Simulation summary

## Sr3HfTi2O9 (Cmmm)
mBJ results
theoretical minimum direct energy gap: 3.452 eV

## CoV2 (Fm-3m)
RPBE results
average DOS within approximately ±0.2 eV of the Fermi level: 1.806 states/eV per atom
avg. Fermi velocity v_F: 2.256 10⁵ m/s

## CoNiCuAl (I-4m2)
r²SCAN results
average DOS within approximately ±0.2 eV of the Fermi level: 0.792 states/eV per atom
avg. Fermi velocity v_F: 3.781 10⁵ m/s
near-E_F spin polarization: -56.94 %
maximum local spin moment: 1.548 Bohr magnetons

## Pb3Mo2O7 (I4/mmm)
GGA-PBEsol results
volume: 13.6 Å³ per atom

## Al2InGaO6 (P-6m2)
SevenNet-0+D3(BJ) (machine-learned potential) results
E_form: -2.11 eV atom⁻¹

## TiO2 (P3_121), uniaxial strain ∥ [0001]: +1.5%
revPBE results
remark: doubtful: it includes the strain energy of another functional's geometry
E_strained − E_unstrained: 0.103 meV/atom

## tetragonal Pt2Si, +2.4% equibiaxial strain in (110)
r²SCAN results
volume: 16.0 Å³ per atom
observed: unstrained Pt2Si (I4/mmm): volume 15.49 Å³/atom (diffraction)

## NaScFe2O4 (P4/mmm)
PET-OMat-S (machine-learned potential) results
wavenumber of the lowest-lying optical phonon at the Brillouin zone centre (negative if imaginary): -168.1 1/cm

## Mn2GaAlGe2 (P4mm)
LDA results
remark: doubtful: it includes the strain energy of another functional's geometry
E_form: -0.16 eV atom⁻¹

## ilmenite CdSnO3 (R-3), -1.5% uniaxial strain along [0001]
LDA results
volume: 12.6 Å³ per atom

## AlBNSb (Pmm2)
GGA-PBEsol results
volume: 14.3 Å³ per atom

## Sn4SeSTe2 (P2/m)
GGA-PBEsol results
average Sn-site bond length (6 nearest neighbors): 3.035 angstrom

## Ta5O12 (C2)
CHGNet 0.3.0 (machine-learned potential) results
remark: doubtful: it relaxed to a cell whose proportions differ from the given one's by over 8%
volume: 16.4 Å³ per atom

## TaNb2C3 (P-3m1)
SevenNet-0 (machine-learned potential) results
bulk modulus: 295 GPa

## PtNi3Si4 (Pm)
WC results
average DOS within approximately ±0.2 eV of the Fermi level: 0.284 states/eV per atom

## Sn2Te3S (R-3m)
MACE-MPA-0 (machine-learned potential) results
remark: without LO-TO splitting
maximum zone-center phonon frequency (no LO-TO splitting): 219 1/cm

## NaInBr4 (P3m1)
r²SCAN+D4 results
volume: 27.6 Å³ per atom
observed: NaInBr4 (P212121): volume 32.80 Å³/atom (diffraction)

## HfTa3O8 (C2/m), lattice fixed to that of HfTi3O8
GGA-PBE results
average DOS within approximately ±0.4 eV of the Fermi level: 0.491 states/eV per atom

## Cu3BrI2 (Cm), Cm ordering
PBE+D3(BJ) results
remark: doubtful: it includes the strain energy of another functional's geometry
E_form: -0.27 eV atom⁻¹

## Pb3As2O8 (C2)
GGA-PBEsol results
E_form: -1.36 eV atom⁻¹
observed: Pb3As2O8 (P21/c): formation enthalpy -1780.2 kJ/mol (298 K)

## Ge2Sb2S5 (Cm), +2% equibiaxial strain in (001)
GGA-PBEsol results
theoretical band-gap energy: 0.00 eV

## InWO3 (Pm-3m), R-3c before relaxation
GGA-PBEsol results
crystallographic density D_x: 9.260 g/cc
mean nearest-neighbour distance: 2.145 angstrom
lattice parameter along the a axis: 3.961 angstrom
minimum W–neighbor distance d_min: 1.981 angstrom

## AlGaN2 (R3m)
GGA-PBE results
C33: 395.6 GPa
C44: 94.72 GPa

## PbS (Fm-3m), lattice fixed to that of BaS
GGA-PBE results
harmonic average of the effective mass of holes over crystal directions: 0.272 m_0
observed: unstrained PbS (halite, Fm-3m): hole mass 0.1 m_e (density-of-states)

## SnGeSSe3 (P3m1)
PET-MAD-S 1.6+D3(BJ) (machine-learned potential) results
C44: 8.81 GPa
ν (Hill average): 0.306

## SiGe (Ama2), uniaxial strain ∥ [100]: +0.8%
GFN1-xTB (tight binding) results
E_strained − E_unstrained: 0.473 meV/atom
σ_uniaxial (tensile > 0): 0.827 GPa

## YScInN3 (P3m1), -3% [0001] uniaxial strain, lateral dimensions fixed
GGA-PBEsol results
mean nearest-neighbour distance: 2.285 angstrom
shortest Sc nearest-neighbour distance: 2.231 angstrom
largest Sc–ligand distance in the first coordination shell: 2.296 angstrom

## GaAl4Sb5 (R3m)
PET-OMat-S (machine-learned potential) results
G_VRH: 28.09 GPa
Young's modulus E in the Hill approximation: 70.63 GPa
C11: 90.74 GPa
C12: 29.90 GPa
C13: 24.52 GPa
C33: 96.56 GPa

## HgCdSe2 (P3m1), under 1 GPa
SevenNet-l3i5 (machine-learned potential) results
volume: 29.8 Å³ per atom

## CdZnSe2 (P3m1), uniaxial strain ∥ [1-100]: -1%
Stillinger-Weber (force field) results
volume: 25.0 Å³ per atom

## MnZn3 (P4/mmm)
GGA-PBE results
average DOS within approximately ±0.4 eV of the Fermi level: 0.398 states/eV per atom
maximum local spin moment: 3.378 Bohr magnetons
observed: MnZn3 (α): ordered moment 2.5 μB (for Mn, neutron diffraction)

## AlGa3N2P2 (P3m1), +2.4% biaxial strain in (0001), no Poisson relaxation
GGA-PBEsol results
mean nearest-neighbour distance: 2.073 angstrom
shortest Ga nearest-neighbour distance: 1.961 angstrom
largest Ga–ligand distance in the first coordination shell: 2.374 angstrom